First-principles data

magnesite (MgCO₃) in R3̄c, +3% biaxial strain in the (0001) plane by DFT-PBE → cell volume per atom 10.0 Å^3/atom [experimental value: unstrained MgCO3 (R-3c): volume 9.31 Å³/atom (diffraction)]